| Compound | Space group | Case | Functional | Remark | Magnetic moment [μB/atom] | lab value |
|---|---|---|---|---|---|---|
| FeIr3 | R-3m | - | vdW-DF-cx | - | 0.77 | - |
| MoTiSe2Te2 | P2/m | on the lattice of HfTiSe2Te2 | MS0 | - | 0.37 | - |
| CaVNiAs2 | I-4m2 | - | N12 | - | 0.15 | - |
| BaRhPO6 | P312 | - | r²SCAN | - | 0.22 | - |
| BaNi | P63/mmc | on the lattice of BaPt | r2SCAN+rVV10 | - | 0.00 | - |
| MnFe2Pt3 | P2/m | - | PBEsol | not the ground state | 1.72 | - |
| CrFe2I6 | C2/m | - | PBEsol+SOC | - | 1.24 | - |
| Ta2Al3Co3 | C222 | - | r²SCAN | doubtful | 0.40 | - |
| perovskite strontium ferrate(IV) | - | +1.5% uniaxial deformation along [001] | WC | - | 0.69 | unstrained SrFeO3 (Pm-3m): saturation moment per atom = 0.7 μB (in a saturating field, 4 K, pulsed-field magnetization along [111]) |
| PbFe2I6 | C2/m | - | PBEsol+SOC | - | 0.89 | - |
| InFeBr6 | P-1 | - | PBEsol | - | 0.00 | - |
| BaMn2Bi2 | I4/mmm | - | PBEsol+SOC | - | 0.00 | - |